- ordered Ge$_{0.25}$Si$_{0.75}$ (space group R3m, #160): GFN1-xTB (tight binding) V/N 22.5 Å³/atom
- PtZr (space group Pm$\bar{3}$m, #221): MACE-MPA-0 (machine-learned potential) V/N 19.0 Å³/atom [observed: volume 18.13 Å³/atom (diffraction)]